Computed values

## HfZrV2Ge2 (P4mm)
MS2 results
remark: doubtful: it includes the strain energy of another functional's geometry
mixing enthalpy with respect to P4/nmm HfVGe and P4/nmm ZrVGe: 2.185 meV per atom

## KTe (P63/mmc)
PET-OMat-S (machine-learned potential) results
volume: 42.9 Å³/atom
experiment: volume 42.70 Å³/atom (diffraction)

## Mg7Se3Te4 (R3m)
r2SCAN results
calculated density: 3.576 g/cm³
mean NN distance: 2.662 Å
lattice parameter a: 4.411 Å
length of lattice vector c: 75.86 Å
average distance from the Mg site to its 4 nearest neighbors: 2.707 Å

## Ru3Al2Si (P4/mmm)
SevenNet-0 (machine-learned potential) results
G_VRH: 62.77 GPa
Young's modulus (Voigt–Reuss–Hill average): 171.4 GPa
elastic stiffness coefficient c11: 293.9 GPa
elastic stiffness coefficient c12: 159.5 GPa
elastic stiffness coefficient c13: 174.5 GPa
elastic stiffness coefficient c33: 307.1 GPa